DFT results

We ran DFT (PBEsol) on a (0 1 0)-oriented orthorhombic Nb5Al surface in Cmmm (6.8 Å film) and found that its density of states within about 0.2 eV of the Fermi level is 1.510 states/eV per atom. We ran DFT-LDA on a (0 1 0)-oriented orthorhombic Mn2B surface in Fddd (7.1 Å film) and found that its calculated band gap is 0.00 eV. In the lab, bulk Mn2B (phase not stated) shows a band gap of 0 eV (a metal, no gap). When monoclinic Ta2Mo2C3 in C2/m is calculated with OFR2, the density of states within about 0.2 eV of the Fermi level is 0.414 states/eV per atom. We ran r2SCAN+SOC on Sr2AgGa in Amm2 and found that its density of states within about 0.2 eV of the Fermi level is 0.774 states/eV per atom and its mean Fermi velocity is 4.167 10⁵ m/s. We ran DFT (r2SCAN) on a Pb atom occupying a Sn lattice site (PbSn) in hexagonal BaAu2Sn in P63/mmc (1 in 8) and found that its density of states within about 0.4 eV of the Fermi level is 0.460 states/eV per atom. When a (11-20)-oriented rhombohedral Co2AgAl4 surface in R3m (7.0 Å film) is calculated with PET-OMat-S (machine-learned potential), the surface energy is 1.26 J/m². We ran MACE-MPA-0 (machine-learned potential) on zinc-blende InSb and found that its volume is 36.1 Å³ per atom. Experiment gives it a volume of 33.85 Å³/atom (diffraction). We ran MACE-MPA-0 (machine-learned potential) on a Cu atom occupying a Sn lattice site (CuSn) in chalcopyrite CdSnAs2 (1 in 8) and found that its substitution energy is 0.77 eV.